Calculated properties

Calculations on GaAl₄P₂As₃ (Imm2, orthorhombic) with GW (G₀W₀@r2SCAN) yield a calculated minimum direct band gap of 2.270 eV.
With DFT (PBEsol), we obtain for Pb₄Se₃Te (R-3m, rhombohedral) an average volume per atom of 30 Å^3/atom.
Calculations on In₂Ga₃AlP₂As₄ (P1, triclinic) with hybrid DFT (HSE06) yield an average volume per atom of 24 Å^3/atom.
Calculations on PtCoZnGa (F-43m) with vdW-DF2 (remark: not the ground state) yield a DOS within ~0.2 eV of E_F of 0.451 states/eV per atom, a Fermi-surface average of v_F of 5.479 10⁵ m/s, a spin polarisation near the Fermi level of 19.54 % and a maximum site-projected spin moment of 0.700 Bohr magnetons.
Calculations on SrCaO₄ (strontium calcium oxide) (C2, monoclinic) (biaxially strained by +3% in the (001) plane) with DFT (r2SCAN) yield a lowest optical-branch frequency at the BZ center (negative for an imaginary mode) of 131.1 cm⁻¹, a lattice thermal conductivity (κ_xx + κ_yy + κ_zz)/3 at 300 K of 4.824 W m-1 K-1 and an average κ_L at 300 K (isotopically pure) of 4.839 W m-1 K-1.
Calculations on Hg₂ZnSTe₂ (Cm, monoclinic) with DFT (r2SCAN) yield a unit-cell edge length a of 14.43 angstrom, a b of 4.392 angstrom, a lattice parameter c of 6.189 angstrom, a mass density of 7.032 g/cm^3, an average nearest-neighbor distance of 2.525 angstrom and a conventional unit-cell parameter β of 114.8 degrees.
With SevenNet-0 (machine-learned potential), we obtain for MoCo4Al3 (P4/mmm) a C44 of 77.36 GPa, a Poisson's ratio (Hill) of 0.383, a polycrystalline P-wave velocity of 6.199 km/s, a transverse acoustic velocity v_T in polycrystalline form of 2.699 km/s and a Debye temperature (elastic) of 392.4 K.
With DFT (PBEsol), we obtain for NbTiMo₂Si₄ (niobium titanium molybdenum silicide) (Pm, monoclinic) a lowest optical-branch frequency at the BZ center (negative for an imaginary mode) of 146.6 cm⁻¹, an electron-phonon coupling constant λ of 0.499 and an electronic MFP λ_e (T = 300 K) of 2.808 nm.
Calculations on TlInSeCl₆ (I-4, tetragonal) (uniaxially strained by -2.4% along [001], zero transverse strain) with DFT (PBEsol) yield a mean clamped-ion dielectric constant of 5.315 and an isotropically averaged refractive index n(λ → ∞) of 2.305.
Calculations on BaSrIn4O8 (Pm) with HISS+SOC yield an electron effective mass m* of 0.34 m0.
Calculations on CrPdFe₄ intermetallic (F-43m, cubic) with DFT (r2SCAN) yield a calculated electronic band gap of 0.0 eV.
With AM05, we obtain for HfZrV₂Ge₂ (hafnium zirconium vanadium germanide) (P4mm, tetragonal) (remark: doubtful: it includes the strain energy of another functional's geometry) a mixing enthalpy with respect to P4/nmm HfVGe and P4/nmm ZrVGe of 0.740 meV per atom.
With WC, we obtain for AuSbS (Pmn2₁, orthorhombic) a DOS within ~0.2 eV of E_F of 0.220 states/eV per atom.
Calculations on silicon carbide (P3m1, trigonal) with BEEF-vdW yield a calculated minimum direct band gap of 3.057 eV. When SiC (3C, F-43m) is measured, the smallest direct gap is 6.0 eV (298 K).
Calculations on NaZr₂AsTe₂ (R-3m, rhombohedral) with DFT (PBEsol) yield a bulk modulus B_0 of 56 GPa.
With DFT (PBEsol), we obtain for NaCl-type gallium nitride a polycrystalline P-wave velocity of 7.677 km/s, a transverse acoustic velocity v_T in polycrystalline form of 4.552 km/s and a Debye temperature (elastic) of 710.8 K. As measured, GaN (P63mc) has a transverse speed of sound of 4.44 km/s (from the single-crystal elastic constants). As measured, GaN (wurtzite, P63mc) has a longitudinal speed of sound of 8 km/s and a Debye temperature of 600 K.
With MACE-MPA-0 (machine-learned potential), we obtain for Ni₃SnN (nickel tin nitride) (Pm-3m, cubic) (biaxially strained by -3% in the (111) plane) (remark: without LO-TO splitting) a top zone-centre optical mode of 444 cm⁻¹.
With DFT (PBEsol), we obtain for In₅P₃Sb₂ (I-4m2, tetragonal) an average volume per atom of 29 Å^3/atom.
With r2SCAN+D4, we obtain for BeCu₂SiS₄ (I-42m, tetragonal) (biaxially strained by +3% in the (100) plane) a static relative permittivity of 9.
With DFT (r2SCAN), we obtain for YZrInAl intermetallic (P4mm, tetragonal) a DOS within ~0.2 eV of E_F of 0.727 states/eV per atom and a Fermi-surface average of v_F of 3.354 10⁵ m/s.
Calculations on hexagonal vanadium disilicide (biaxially strained by -1% in the (11-20) plane) with DFT-LDA yield a DOS within ~0.2 eV of E_F of 0.570 states/eV per atom, an E_strain of 3.925 meV per atom and a mean in-plane stress σ_∥ (positive = tensile) of -5.237 GPa.
With HISS, we obtain for HfTi2V6Mn3 (Immm) (-2.4% biaxial strain in the (001) plane) a DOS within ~0.4 eV of E_F of 0.582 states/eV per atom, an E_strain of 21.61 meV per atom and a mean in-plane stress σ_∥ (positive = tensile) of -11.04 GPa.
With hybrid DFT (HSE06), we obtain for silver aluminium selenide (P-4m2, tetragonal) a calculated electronic band gap of 1.8 eV. In experiments on AgAlSe2 (I-42d), the band gap is 2.55 eV.
With BLYP, we obtain for NiCu₃In₂ intermetallic (P-3m1, trigonal) (biaxially strained by +1.2% in the (10-10) plane) a DOS within ~0.2 eV of E_F of 0.326 states/eV per atom, an E_strain of 1.751 meV per atom and a mean in-plane stress σ_∥ (positive = tensile) of 1.151 GPa.